Computed values

1. Al7P6Sb (Cm), +0.75% uniaxial strain along [010]: GGA-PBEsol computed Eg (direct) 0.531 eV
2. CaNiSi2 (R-3m): PET-OMat-S (machine-learned potential) cell volume per atom 17.6 Å3/atom
3. Li2YLuS4 (I-4m2): GGA-PBEsol threshold energy for strong absorption (10 per micrometer) 2.879 eV, R(589 nm) 23.99 %, refractive index at 589 nm 2.920, extinction coefficient at 589 nm 0.000, refractive index at 193 nm 2.502, extinction coefficient at 193 nm 1.572
4. tetradymite Bi2Te2S: rev-vdW-DF2 ΔHf -0.33 eV per atom
5. Ti2Fe2Rh2InAl (P-4m2): BEEF-vdW ΔHf -0.54 eV per atom
6. Zn2Si2P3Sb (C2), on the lattice of Zn2Si2As3Sb: HSE computed Eg 1.60 eV
7. RhV (Cmmm), -3% biaxial strain in the (001) plane, other dimensions held: GGA-PBEsol DOS within ~0.2 eV of EF 0.730 states/eV per atom, average vF 2.878 10⁵ m/s, strain-induced change in total energy 49.55 meV/atom, direction-averaged in-plane stress σip (positive for tension) -21.48 GPa
8. ZnPt6Nb (P4/mmm): rMGGAC DOS within ~0.2 eV of EF 0.467 states/eV per atom
9. sulfur dioxide (Aea2), at 2 GPa: PET-OMat-S+D3(BJ) (machine-learned potential) cell volume per atom 15.6 Å3/atom; vs lab value: SO2 (Aea2) at ambient pressure: volume = 18.45 Å³/atom (143 K, diffraction)
10. In3Ru2Ti3 (P-62m): GGA-PBEsol cell volume per atom 17.2 Å3/atom
11. Pt2Co3 (P-3m1), -0.75% biaxial strain in the (0001) plane: SOGGA11 cell volume per atom 13.1 Å3/atom
12. SnCa2Te3 (P-3m1): MACE-MPA-0 (machine-learned potential) ΔHf -1.20 eV per atom